Calculated properties

Within PBE0@PBE, ordered Mg0.5Zn0.5O (Cm, #8) (+0.75% [100] uniaxial strain) is found to have a theoretical smallest direct gap of 4.314 eV. Experiment gives Mg0.5Zn0.5O (alloy, P63mc) a band gap of 4.5 eV (film).
Pb6S5Se (P-3m1, #164) (ε_biax = +1.2% in the (0001) plane) was studied in DFT-PBE, where its theoretical smallest direct gap equals 0.490 eV.
ordered In1.5Al0.5O3 (R3, #146) was studied in HSE06@PBE, where its theoretical smallest direct gap equals 3.413 eV.
Within TPSS, Li2SnN2 (P-3m1, #164) (+0.5% [0001] uniaxial strain) is found to have a theoretical smallest direct gap of 2.124 eV.
YLuAl2O6 (P-3m1, #164) (ε_biax = -2% in the (10-10) plane) was studied in DFT-r2SCAN, where its theoretical smallest direct gap equals 4.723 eV.
ordered Mo0.5W0.5S0.5Se1.5 (P3m1, #156) (+3% [0001] uniaxial strain) was studied in DFT-PBE, where its theoretical smallest direct gap equals 0.929 eV.
Ti2SiO6 (C222) was studied in DFT-PBEsol, where its theoretical smallest direct gap equals 3.628 eV.
Within DFT-HSE06, a 2D sheet of ordered Sn0.5Ge0.5O2 (+0.8% uniaxial strain along the shortest lattice vector) is found to have a theoretical smallest direct gap of 4.810 eV.
rhombohedral BaTiO3 (R3m) (+0.8% biaxial strain in the (0001) plane) was studied in DFT-HSE06, where its theoretical smallest direct gap equals 4.585 eV. When unstrained BaTiO3 (tetragonal, P4mm) is measured, the smallest direct gap is 3.13 eV (single crystal, 298 K, from k^2 extrapolation, optical absorption edge).
α-silicon nitride (P31c, #159) (ε_biax = +3% in the (0001) plane) was studied in DFT-PBEsol, where its theoretical smallest direct gap equals 3.998 eV. Measurements on unstrained Si3N4 (P31c) find an optical gap of 5.6 eV (powder, diffuse reflectance edge).
A 2D sheet of tungsten disulphide (+1% equibiaxial in-plane strain) was studied in HSE06@PBE, where its theoretical smallest direct gap equals 2.184 eV.
Within GW (G₀W₀@PBE), Ga5AlP6 (Cm, #8) is found to have a theoretical smallest direct gap of 2.228 eV.
Within HSE03, ordered Hf0.5Zr0.5O2 (Pc, #7) (at 7.5 gigapascals) is found to have a theoretical smallest direct gap of 5.606 eV.
Within rev-vdW-DF2, Si2GeO6 (C2, #5) (+2.4% (001) biaxial strain, out-of-plane dimension fixed) is found to have a theoretical smallest direct gap of 4.893 eV.
GaY3N4 (Pm, #6) was studied in GW (G₀W₀@PBE), where its theoretical smallest direct gap equals 1.784 eV.
ordered YIn0.5Al0.5N2 (P3m1, #156) was studied in PBE0, where its theoretical smallest direct gap equals 2.805 eV.
Ba2YInSe5 (Cmc2_1, #36) (+1% (001) biaxial strain, out-of-plane dimension fixed) was studied in DFT-r2SCAN, where its theoretical smallest direct gap equals 1.592 eV. As measured, unstrained Ba2YInSe5 (Cmc21) has a band gap of 2.31 eV (powder, diffuse reflectance).
Within DFT-r2SCAN, ordered Al0.5Ga0.5As (P-4m2, #115) (ε_biax = -1.6% in the (001) plane) is found to have a theoretical smallest direct gap of 1.754 eV.
lanthanum niobate (P-4m2, #115) was studied in PBE0, where its theoretical smallest direct gap equals 4.165 eV. Experimentally, LaNbO4 (C2/c) has an optical gap of 4.35 eV (from a fit that allows for excitons, at an unstated temperature, by diffuse reflectance, on a powder).
ScGaAs2 (P3m1, #156) (at 4 gigapascals) was studied in vdW-DF-C09, where its theoretical smallest direct gap equals 1.242 eV.
GeSi5N8 (I-4) was studied in HSE06@PBE, where its theoretical smallest direct gap equals 5.399 eV.
Within DFT-PBE, rock-salt silver(I) chloride (ε_biax = +1.5% in the (110) plane) is found to have a theoretical smallest direct gap of 2.829 eV. When unstrained AgCl (Fm-3m) is measured, the smallest direct gap is 5.15 eV.
Within DFT-PBEsol, magnesium silicon arsenide (Pna2_1, #33) is found to have a theoretical smallest direct gap of 1.538 eV. Experiment gives MgSiAs2 (I-42d) a band gap of 1.83 eV.
copper(I) tetrachloroaluminate (P2/m, #10) (-2.4% [100] uniaxial strain) was studied in DFT-HSE06, where its theoretical smallest direct gap equals 3.668 eV. Measurements on unstrained CuAlCl4 (P-42c) find an optical gap of 4.3 eV (powder, diffuse reflectance edge).
Within HSE06@PBE, GaB5As6 (Pmm2, #25) is found to have a theoretical smallest direct gap of 1.203 eV.
BaPbTi2O6 (Amm2) (at 9 GPa) was studied in DFT-HSE06, where its theoretical smallest direct gap equals 3.282 eV.
Within GW (G₀W₀@PBEsol), B2AsSb (P3m1, #156) (ε_biax = -1.6% in the (0001) plane) is found to have a theoretical smallest direct gap of 1.996 eV.
ordered SnHf0.5Ti0.5O3 (I4mm, #107) (at 4 gigapascals) was studied in DFT-r2SCAN, where its theoretical smallest direct gap equals 2.348 eV.
Within DFT-HSE06, a 2D sheet of GeBi2S2Te2 (uniaxial strain of +3.2% in the sheet plane, transverse to the shortest primitive vector) is found to have a theoretical smallest direct gap of 1.502 eV.
tetragonal zirconium dioxide (at 2.5 gigapascals) was studied in GW (G₀W₀@PBE), where its theoretical smallest direct gap equals 5.703 eV. In the lab, ZrO2 (tetragonal, P42/nmc) shows a smallest direct gap of 5.87 eV (film, nanostructure, 5 nm layers in Al2O3 nanolaminate, Al2O3 absorption subtracted, optical transmission and reflection).
ordered KTa0.5Nb0.5O3 (P4/mmm, #123) was studied in HSE06@PBE, where its theoretical smallest direct gap equals 3.770 eV.
ordered Cd0.5Hg0.5Se (P-4m2, #115) (ε_biax = -0.5% in the (001) plane) was studied in DFT-r2SCAN (remark: doubtful: the gap is so narrow that the bands may be crossed or inverted), where its theoretical smallest direct gap equals 0.124 eV.